Simulation summary

| Crystal | Symmetry | System | Method | Remark | Result | lab value |
|---|---|---|---|---|---|---|
| Pd12Au3Bi | P4/mmm, #123 | - | r2SCAN | - | a 4.015 Å; unit-cell parameter c 15.82 Å | - |
| La4Pt3Ag | Pmm2, #25 | Zn-for-Ag substitution, substitution level 1/4 | r2SCAN | - | a 4.011 Å; b-axis length 4.644 Å; unit-cell parameter c 11.18 Å; mean dopant–neighbour distance over the 9 closest atoms 3.088 Å; volume change per atom -0.203 % | - |
| Rb2NaMnO4 | P21/m, #11 | - | HSE06 | - | a 5.980 Å; b-axis length 6.012 Å; unit-cell parameter c 7.881 Å | a = 5.908, b = 5.982, c = 7.95 Å (on the paper's own axes) |
| Mn2Rh3Sb | P-3m1, #164 | - | PBEsol | - | a 4.342 Å; unit-cell parameter c 5.356 Å | - |
| LaFe3Ge2 | P63/mmc, #194 | Ga-for-Ge substitution, substitution level 1/12 | PBEsol | - | a 3.999 Å; unit-cell parameter c 13.99 Å; mean dopant–neighbour distance over the 4 closest atoms 2.417 Å; volume change per atom 0.306 % | - |
| Mg3Ag4Al | I4/mmm, #139 | Ca-for-Mg substitution (14-fold site), substitution level 1/15 | r2SCAN | - | a 4.637 Å; unit-cell parameter c 13.21 Å; mean dopant–neighbour distance over the 14 closest atoms 3.136 Å; volume change per atom 2.038 % | - |
| MgZnS2 | P3m1 | Cd substituting for Mg, 1 in 9 | r2SCAN | - | a 3.913 Å; unit-cell parameter c 6.404 Å; mean dopant–neighbour distance over the 4 closest atoms 2.511 Å; volume change per atom 0.710 % | - |
| CaPd2O4 | I41/a, #88 | - | r2SCAN | - | a 5.762 Å; unit-cell parameter c 10.23 Å | - |
| Y4AlS3 | Cmmm | Cd substituting for Al, 1 in 4 | r2SCAN | - | a 8.173 Å; b-axis length 11.40 Å; unit-cell parameter c 3.911 Å; mean dopant–neighbour distance over the 6 closest atoms 2.919 Å; volume change per atom 0.284 % | - |
| Cs2Hg3I8 | P1, #1 | - | PBEsol | - | a 7.342 Å; b-axis length 7.697 Å; unit-cell parameter c 11.53 Å | - |
| CuAsF5 | C2/c, #15 | Cl-for-F substitution (next to 1 As), substitution level 1/20 | r2SCAN+D3(BJ) | not the ground state | a 6.893 Å; b-axis length 8.110 Å; unit-cell parameter c 7.189 Å; mean separation between the doped site and its nearest neighbour (NN) 2.187 Å; volume change per atom 6.133 % | - |
| FeCo2Ge2 | Pmma | Au substituting for Co (11-fold site), 1 in 12 | r2SCAN | - | a 5.028 Å; b-axis length 3.808 Å; unit-cell parameter c 6.824 Å; mean dopant–neighbour distance over the 11 closest atoms 2.626 Å; volume change per atom 3.109 % | - |
| CdHgS2 | I-42d | Ga substituting for Cd, 1 in 8 | r2SCAN | - | a 5.898 Å; unit-cell parameter c 11.77 Å; mean dopant–neighbour distance over the 4 closest atoms 2.325 Å; volume change per atom -0.489 % | - |
| Ba2CuO3 | Immm, #71 | As-for-Cu substitution, substitution level 1/5 | PBEsol | - | a 3.792 Å; b-axis length 4.148 Å; unit-cell parameter c 13.06 Å; mean dopant–neighbour distance over the 4 closest atoms 2.010 Å; volume change per atom 3.414 % | - |
| Fe6Co3Pt2Ni | P4mm, #99 | - | PBEsol | - | a 2.687 Å; unit-cell parameter c 19.59 Å | - |
| Ga5Al3As6Sb2 | Pm, #6 | Se-for-Sb substitution (next to 1 Al and 3 Ga), substitution level 1/4 | r2SCAN | - | a 8.201 Å; b-axis length 4.097 Å; unit-cell parameter c 12.20 Å; mean dopant–neighbour distance over the 4 closest atoms 2.576 Å; volume change per atom -0.397 % | - |
| Zn6SSe2Te3 | Cm, #8 | - | r2SCAN | - | a 21.50 Å; b-axis length 4.140 Å; unit-cell parameter c 7.166 Å | - |
| Si8CGe7 | Pmm2, #25 | - | r2SCAN | - | a 3.822 Å; b-axis length 7.647 Å; unit-cell parameter c 10.79 Å | - |
| Ti2MnFePt2Ga2 | P-4m2, #115 | - | r2SCAN | - | a 4.302 Å; unit-cell parameter c 6.268 Å | - |
| CaRhSb2 | R3m, #160 | Cd-for-Sb substitution (site 2 of 2), substitution level 1/16 | PBEsol | - | a 4.263 Å; unit-cell parameter c 18.27 Å; mean dopant–neighbour distance over the 3 closest atoms 2.787 Å; volume change per atom -0.115 % | - |
| Sr2Pd4ZnP3 | C222, #21 | Li-for-Pd substitution (site 1 of 3), substitution level 1/12 | r2SCAN | - | a 6.027 Å; b-axis length 6.032 Å; unit-cell parameter c 10.04 Å; mean dopant–neighbour distance over the 4 closest atoms 2.575 Å; volume change per atom 0.146 % | - |
| AgC2N3 (silver dicyanamide) | Pnma, #62 | Se-for-C substitution (site 2 of 2), substitution level 1/16 | r2SCAN | - | a 16.41 Å; b-axis length 3.555 Å; unit-cell parameter c 6.151 Å; mean dopant–neighbour distance over the 2 closest atoms 1.753 Å; volume change per atom 2.683 % | - |
| YHOS | P21/m | - | r2SCAN | - | a 5.456 Å; b-axis length 3.923 Å; unit-cell parameter c 6.329 Å | - |
| Sr4IrAu | P4/mmm | - | r2SCAN | - | a 5.220 Å; unit-cell parameter c 7.456 Å; mass density 6.047 g cm⁻³; mean NN distance 3.168 Å; minimum atomic pair distance r_min 3.147 Å | - |
| Nb2Ni | I4/mcm, #140 | - | r2SCAN | - | a 6.203 Å; unit-cell parameter c 4.859 Å | - |
| Mn2CoPdNi4 | Pmmm | Fe substituting for Co, 1 in 4 | PBEsol | - | a 3.577 Å; b-axis length 3.577 Å; unit-cell parameter c 7.095 Å; mean dopant–neighbour distance over the 12 closest atoms 2.493 Å; volume change per atom 0.216 % | - |
| SrCa2Ga2 | P4/mbm, #127 | K-for-Sr substitution, substitution level 1/6 | r2SCAN | - | a 8.328 Å; unit-cell parameter c 4.349 Å; mean dopant–neighbour distance over the 4 closest atoms 3.442 Å; volume change per atom 0.252 % | - |
| Cd4Se3Te | P-4m2, #115 | Cl-for-Se substitution (site 2 of 2), substitution level 1/12 | r2SCAN | - | a 4.446 Å; unit-cell parameter c 12.44 Å; mean dopant–neighbour distance over the 4 closest atoms 2.822 Å; volume change per atom 1.288 % | - |
| NbRu3 | - | (0001) film, about 9 Å thick | PBEsol | - | a 5.513 Å; mean NN distance 2.569 Å; vertical distance between the top and bottom atoms 6.412 Å | - |
| ScPb2BiO6 | P21/c, #14 | - | HSE06 | - | a 5.816 Å; b-axis length 5.831 Å; unit-cell parameter c 10.07 Å; mass density 9.101 g cm⁻³; mean NN distance 2.179 Å; conventional unit-cell parameter β 125.2 deg | - |
| In8Te2Se3S3 | Cm, #8 | - | r2SCAN+D3(BJ) | - | a 17.12 Å; b-axis length 4.050 Å; unit-cell parameter c 13.97 Å; mass density 5.203 g cm⁻³; mean NN distance 2.628 Å; conventional unit-cell parameter β 96.76 deg | - |
| SnPt2SSe5 | P3m1, #156 | P-for-S substitution, substitution level 1/4 | r2SCAN+D3(BJ) | - | a 3.739 Å; unit-cell parameter c 16.31 Å; mean dopant–neighbour distance over the 3 closest atoms 2.418 Å; volume change per atom -1.798 % | - |